First-principles data

At the r2SCAN+DMFT at 600 K level, Ti3MoN4 in Pm-3m shows a magnetic-ion character at the poorer band edge in DMFT, set to 0 if gapless or if a wide band determines the gap of 0.00 %.
At the r2SCAN+rVV10 level, Ba1 S3 in P-421m shows a cell volume per atom of 25 Å3/atom. Experimentally, Ba1 S3 (P21212) has a volume of 24.16 Å³/atom (diffraction).